Simulation summary

r2SCAN meta-GGA run on LaInS2 (space group Pmma) (remark: without LO-TO splitting) finished: highest zone-center phonon frequency = 217 cm-1
DFT (PBEsol) run on monoclinic manganese cobalt phosphide MnCoP₄ (space group P2/m), on the lattice of MnRuP4 (remark: without LO-TO splitting) finished: highest zone-center phonon frequency = 415 cm-1
DFT (PBEsol) run on Pb3MgSnS5 (space group R3m) (remark: without LO-TO splitting) finished: highest zone-center phonon frequency = 275 cm-1
PET-OMat-S+D3(BJ) (machine-learned potential) run on monoclinic ZnTeO₄ (space group P2/c), at 8 GPa (remark: without LO-TO splitting) finished: highest zone-center phonon frequency = 792 cm-1
DFT (PBEsol) run on TiNbC2 (space group R3m) (remark: without LO-TO splitting) finished: highest zone-center phonon frequency = 710 cm-1
r2SCAN meta-GGA run on MnP-type PtGe (space group Pnma), +1.5% biaxial strain in the (100) plane (remark: without LO-TO splitting) finished: highest zone-center phonon frequency = 246 cm-1
r2SCAN meta-GGA run on tetragonal LiSbAs₂ (space group I4̄2d) (remark: without LO-TO splitting) finished: highest zone-center phonon frequency = 357 cm-1
r2SCAN meta-GGA run on KTaF6 (space group Fm-3m), on the lattice of TlTaF6 (remark: without LO-TO splitting) finished: highest zone-center phonon frequency = 680 cm-1
DFT (PBEsol) run on cubic cesium sodium zinc fluoride Cs₂NaZnF₆ (space group Fm3̄m), at 8 GPa (remark: without LO-TO splitting) finished: highest zone-center phonon frequency = 444 cm-1
r2SCAN meta-GGA run on rhombohedral lithium iron fluoride LiFeF₆ (space group R3̄) (remark: without LO-TO splitting) finished: highest zone-center phonon frequency = 680 cm-1
DFT (PBEsol) run on tetragonal In₂Al₂AsBi₃ (space group P4̄m2) (remark: without LO-TO splitting) finished: highest zone-center phonon frequency = 292 cm-1
vdW-DF-C09 run on orthorhombic MgCdInBi intermetallic (space group Pmmm) (remark: doubtful: the differences between the cells may be largely numerical noise or rounding; without LO-TO splitting) finished: highest zone-center phonon frequency = 195 cm-1
r2SCAN meta-GGA run on tetragonal HfZr₂Ni intermetallic (space group P4/mmm) (remark: without LO-TO splitting) finished: highest zone-center phonon frequency = 182 cm-1
r2SCAN meta-GGA run on In4AlSb5 (space group R3m) (remark: without LO-TO splitting) finished: highest zone-center phonon frequency = 311 cm-1
DFT (PBEsol) run on tetragonal calcium indium gallium nitride Ca₂InGaN₂ (space group P4mm), at 9 GPa (remark: without LO-TO splitting) finished: highest zone-center phonon frequency = 731 cm-1
r²SCAN+D3(BJ)-ATM run on YSbV2O8 (space group I-4m2) (remark: without LO-TO splitting) finished: highest zone-center phonon frequency = 902 cm-1
DFT (PBEsol) run on delafossite AlCuO₂ (space group R3̄m), +1.6% uniaxial strain along [11-20], other dimensions held (remark: without LO-TO splitting) finished: highest zone-center phonon frequency = 743 cm-1; vs measured: unstrained AlCuO2 (delafossite, R-3m): highest zone-centre phonon 767 cm⁻¹ (powder, Raman spectroscopy)
HSE06 hybrid DFT run on tetragonal barium palladium germanide BaPdGe₃ (space group I4mm), at 1 GPa (remark: without LO-TO splitting) finished: highest zone-center phonon frequency = 197 cm-1
PET-OMat-S (machine-learned potential) run on V₂Ta Laves phase (space group Fd3̄m), -1% uniaxial strain along [110] (remark: without LO-TO splitting) finished: highest zone-center phonon frequency = 351 cm-1
rVV10 run on orthorhombic CuSiO₃ (space group Pmma), -1.5% uniaxial strain along [010] (remark: not the ground state; without LO-TO splitting) finished: highest zone-center phonon frequency = 1021 cm-1
r2SCAN meta-GGA run on tetragonal silver indium aluminum selenide Ag₂InAlSe₄ (space group I4̄) (remark: without LO-TO splitting) finished: highest zone-center phonon frequency = 346 cm-1
vdW-DF3-opt1 run on tetragonal vanadium telluride V₂Te (space group P4/nmm) (remark: without LO-TO splitting) finished: highest zone-center phonon frequency = 307 cm-1
DFT-LDA run on monoclinic zirconium titanium telluride ZrTiTe₄ (space group P2/m) (remark: without LO-TO splitting) finished: highest zone-center phonon frequency = 255 cm-1
r2SCAN meta-GGA run on cubic CaPdAg₄ intermetallic (space group F4̄3m), +1% biaxial strain in the (111) plane, other dimensions held (remark: without LO-TO splitting) finished: highest zone-center phonon frequency = 245 cm-1
PET-OMat-S (machine-learned potential) run on chalcopyrite ZnGeAs2 (space group I-42d), +1.2% biaxial strain in the (110) plane (remark: without LO-TO splitting) finished: highest zone-center phonon frequency = 254 cm-1; vs measured: unstrained ZnGeAs2 (I-42d): highest zone-centre phonon 276 cm⁻¹ (room-temperature micro-Raman)
PET-MAD-S 1.6 (machine-learned potential) run on tetragonal Ta₂Al intermetallic (space group I4/mmm) (remark: without LO-TO splitting) finished: highest zone-center phonon frequency = 287 cm-1
PET-OMAD-S (machine-learned potential) run on AgV4GaC2 (space group P-6m2) (remark: without LO-TO splitting) finished: highest zone-center phonon frequency = 712 cm-1
PET-OMat-S+D3(BJ) (machine-learned potential) run on rhombohedral In₂Sb₂S₃Se₃ (space group R3m), +2% biaxial strain in the (0001) plane (remark: without LO-TO splitting) finished: highest zone-center phonon frequency = 252 cm-1
EAM (force field) run on cubic MoAl intermetallic (space group Fd3̄m) (remark: without LO-TO splitting) finished: highest zone-center phonon frequency = 250 cm-1
DFT (PBEsol) run on Rb2CaThO4 (space group P2/m), +2.4% biaxial strain in the (010) plane (remark: without LO-TO splitting) finished: highest zone-center phonon frequency = 507 cm-1
MACE-MPA-0 (machine-learned potential) run on cubic magnesium mercury oxide MgHg₃O₄ (space group P4̄3m) (remark: without LO-TO splitting) finished: highest zone-center phonon frequency = 469 cm-1
DFT-LDA run on triclinic SbI₃Br₂Cl₆ (space group P1̄), at 6 GPa (remark: without LO-TO splitting) finished: highest zone-center phonon frequency = 350 cm-1